Computed values

formula, symmetry, case, theory, remark, result, measured
orthorhombic Co₂Dy₃Ge₃, No. 63, -, DFT (PBE), -, formation energy -0.72 eV/atom, -
cubic MgGeFe₄O₈, No. 216, antiferromagnetic order between adjacent (001) planes, DFT (PBEsol), -, volume per atom 10.5 Å³/atom, -
trigonal AlCuCo, No. 156, -, WC, -, DOS near EF (about ±0.2 eV) 0.867 states/eV per atom; mean Fermi speed 2.603 10⁵ m/s; electron spin polarization in an energy window around EF -41.52 %; highest spin magnetic moment among all atomic sites 0.880 μB, -
monoclinic PdCo₃GeSi₃, No. 6, -, PET-OMat-S (machine-learned potential), -, lowest zone-center optical phonon frequency (negative if imaginary) 127.1 cm^-1, -
orthorhombic NbOS, No. 65, -, DFT (PBEsol), -, volume per atom 15.2 Å³/atom, -
tetragonal NbYO₄, No. 115, -, DFT (PBE), doubtful, electron effective mass m* 0.63 m₀, -
cubic Mo, No. 225, -, DFT (PBE), -, DOS near EF (about ±0.2 eV) 1.300 states/eV per atom; mean Fermi speed 5.314 10⁵ m/s, -
Ta3Fe2Rh, Cmmm, -, DFT (PBE), -, net magnetization 0.49 Bohr magnetons per atom, -
paraelectric NbLiO₃, No. 167, -1.5% (0001) biaxial strain, DFT (PBEsol), -, volume per atom 10.4 Å³/atom, unstrained NbLiO3 (R-3c): volume 10.29 Å³/atom (diffraction)
hexagonal Zn₂SSe, No. 186, -, DFT (PBE), -, formation energy -0.79 eV/atom, -
tetragonal Nb₄Fe₄Si₇, No. 139, -, DFT (PBE), -, highest spin magnetic moment among all atomic sites 0.640 μB, -
TaNbSe2S2I4, -, "sheet, +1.5% uniaxial strain in its plane, at right angles to a shortest lattice vector", DFT (PBE), doubtful, electron effective mass m* 1.02 m₀, -
Sn4PbSi3, Pmm2, -, DFT-LDA, -, formation energy 0.20 eV/atom, -
SnGe4SiN8, Pm, -2.4% uniaxial strain along [100], MACE-MPA-0+D3(BJ) (machine-learned potential), -, volume per atom 12.6 Å³/atom, -
beta-Ga2O3, C2/m, +1.5% biaxial strain in the (010) plane, DFT (PBEsol), -, volume per atom 10.8 Å³/atom, "unstrained Ga2O3 (C2/m): volume 10.44 Å³/atom (273 K, diffraction)"
orthorhombic Al₃Ti, No. 25, -, DFT (PBE), doubtful: it includes the strain energy of another functional's geometry, formation energy -0.24 eV/atom, Al3Ti (I4/mmm): formation enthalpy -149.6 kJ/mol (from fcc Al and alpha-Ti)
Al4PAs3, P-43m, +2% uniaxial strain along [001], DFT (PBEsol), -, calculated density 3.366 g/cc; average nearest-neighbour interatomic distance 2.421 Å; smallest first-neighbour distance of aluminum 2.399 Å; longest Al bond length in the first coordination shell 2.457 Å; average lateral strain -0.655 %, -
rhombohedral Sn₂CGe, No. 160, +0.75% (0001) biaxial strain, MACE-MPA-0 (machine-learned potential), -, volume per atom 22.4 Å³/atom, -
monoclinic Ga₂Al₇P₃As₆, No. 8, -, DFT (PBEsol), -, lattice parameter a 6.863 Å; unit-cell edge length b 11.89 Å; cell length c 9.709 Å; calculated density 3.651 g/cc; average nearest-neighbour interatomic distance 2.408 Å; angle between the a and c axes of the conventional cell 90.01 deg, -
rhombohedral Zn₅CaO₆, No. 146, -, rigid-ion Morse (force field), -, shear modulus (VRH average) 33.60 GPa; modulus of elasticity (Hill average) 92.75 GPa; c11 182.4 GPa; c12 126.6 GPa; c13 102.9 GPa; c33 149.1 GPa, -
In2Ga3N5, C2, -, DFT (PBEsol), -, smallest first-neighbour distance of gallium 1.949 Å; longest Ga bond length in the first coordination shell 1.971 Å, -
tetragonal FeLiP, No. 129, -, SevenNet-0 (machine-learned potential), -, formation energy -0.67 eV/atom, -
trigonal GaSc₂N₃, No. 164, -, DFT (PBE), without LO-TO splitting, highest optical phonon frequency at Γ 632 cm^-1, -
half-Heusler TaFeSb, F-43m, -3% uniaxial strain along [110], GW (G0W0 from PBE), -, calculated band gap Eg 0.46 eV, unstrained TaFeSb (F-43m): band gap 0.53 eV (room-temperature FTIR reflectance)